| Formula | Space group | Case | experiment | Method | WF [eV] |
|---|---|---|---|---|---|
| Nd2ScSi2(211) surface | P4/mbm | - | - | r²SCAN | 3.24 |
| B2CoFe(210) surface | P2_1/m | - | - | r²SCAN | 5.15 |
| Au3Pa(211) surface | Fm-3m | - | - | r²SCAN | 3.81 |
| Ta2VO6 | P42/mnm | (110) surface | - | r²SCAN | 4.25 |
| Mn5Si3-type Si3Y5(11-22) surface | - | - | Si3Y5 (P63/mcm): work function = 3.5 eV | r²SCAN | 3.21 |
| C2Nb2Ti(0001) surface | R-3m | - | - | r²SCAN | 4.73 |
| D03 Fe3Ga(110) surface | - | - | - | r²SCAN | 4.73 |
| PrRh2Ge2 | I4/mmm | (001) surface | - | r²SCAN | 2.27 |
| Ti3N2 | R-3c | (11-23) surface | - | r²SCAN | 3.92 |
| BaCu2Ge | Pmmn | (001) surface | - | r²SCAN | 1.86 |
| tetragonal dimolybdenum nitride(100) surface | - | - | Mo2N (phase not stated): work function = 5.33 eV | r²SCAN | 3.96 |
| Fe3In | Pmmn | (001) surface | - | r²SCAN | 4.39 |